Formula & Space group & Case & measured & Functional & Remark & Result \\
\hline
SiGeN2O & P21 & - & - & DFT (r2SCAN) & - & CBM effective mass 0.42 m_0 \\
NbTa2O6 & P-3m1 & -1.2% biaxial strain in the (0001) plane & - & CHGNet 0.3.0 (machine-learned potential) & without LO-TO splitting & maximum zone-center phonon frequency (no LO-TO splitting) 536 cm⁻¹ \\
Pt5Ni3Ge2Si6 & Pm & +2.4% uniaxial strain along [100] & - & DFT-PBE & - & first-shell Pt bond distance (max.) 3.058 angstrom; mean lateral strain ε_lat -0.862 % \\
Al3As2Sb & I-4m2 & - & - & DFT-PBEsol & without LO-TO splitting & maximum zone-center phonon frequency (no LO-TO splitting) 365 cm⁻¹ \\
Bi2O2Se & I4/mmm & - & volume 18.49 Å³/atom (diffraction) & DFT-PBE & - & cell volume per atom 19.6 Å³ per atom \\
AgCuCoIn & F-43m & at 10 GPa & - & DFT-PBEsol & - & cell volume per atom 13.7 Å³ per atom \\
Sn2GeSiO8 & Cmm2 & -3% uniaxial strain along [001] & - & PBE+D3(BJ) & - & computed minimum direct band gap 1.295 eV \\
Hg2ZnTe3 & C2 & - & - & DFT-PBE & - & elastic Debye temperature θ_D 125.3 K \\
PtPdSi2 & Pmn21 & +0.5% uniaxial strain along [100] & - & DFT-PBEsol & - & density of states within about 0.2 eV of the Fermi energy 0.249 states/eV per atom; strain energy 0.092 meV per atom; σ_uniaxial (tensile > 0) 0.620 GPa \\
AlB3N3P & Imm2 & at 3 GPa & - & HSE06@PBE & - & computed E_g 1.71 eV \\
ordered Cd0.75Zn0.25Te0.5Se0.5 & Cmm2 & +0.5% biaxial strain in the (010) plane & - & Stillinger-Weber (force field) & - & cell volume per atom 29.5 Å³ per atom \\
Gd2CuO4 & I4/mmm & -3% biaxial strain in the (001) plane & - & MACE-MPA-0 (machine-learned potential) & - & strain energy 29.24 meV per atom; mean in-plane stress σ_∥ (positive = tensile) -12.50 GPa \\
BiInN2 & P4/mmm & - & - & DFT-PBE & - & cell volume per atom 15.3 Å³ per atom \\
InHgO & P4/mmm & - & - & DFT-PBEsol & - & cell volume per atom 18.9 Å³ per atom \\
ordered Sn0.2Si0.8 & C2/m & - & - & PET-OMat-S (machine-learned potential) & - & bulk modulus 73 GPa \\
half-Heusler MgCuSb & - & +1.5% biaxial strain in the (001) plane & - & DFT-PBE & - & computed E_g 0.00 eV \\
ordered Mg0.5Zn0.5O & R-3m & - & - & CHGNet 0.3.0 (machine-learned potential) & - & cell volume per atom 9.9 Å³ per atom \\
ordered Ge0.25Si0.75 & R3m & +3% biaxial strain in the (0001) plane, other dimensions held & - & DFT-PBEsol & - & min. optical phonon freq. at Γ (imag. as negative) 92.90 cm⁻¹ \\
LuCoTeSe & P3m1 & - & - & DFT-PBEsol & - & density of states within about 0.2 eV of the Fermi energy 0.810 states/eV per atom; average v_F 3.115 10⁵ m/s \\
Ga4PAsSb2 & R3m & - & - & DFT-PBEsol & - & mass per unit volume 5.235 g cm⁻³; mean nearest-neighbour distance 2.484 angstrom; a-axis lattice constant 4.132 angstrom; c lattice constant 40.43 angstrom; average distance from the Ga site to its 4 nearest neighbors 2.532 angstrom \\
ordered Cd0.5Zn0.5S & P3m1 & -2.4% biaxial strain in the (0001) plane & - & hybrid DFT (HSE06) & - & computed E_g 2.38 eV \\
Fe2CoNi & Pmmm & +2% biaxial strain in the (100) plane & - & DFT-PBEsol & - & cell volume per atom 11.1 Å³ per atom \\
ordered PbGe0.5Si0.5O4 & P-4m2 & - & - & LAK & - & CBM effective mass 0.27 m_0 \\
Ti3Nb3Al2C4 & P3m1 & +1.5% biaxial strain in the (0001) plane, other dimensions held & - & DFT-PBEsol & - & density of states within about 0.4 eV of the Fermi energy 0.337 states/eV per atom; strain energy 7.765 meV per atom; mean in-plane stress σ_∥ (positive = tensile) 6.488 GPa \\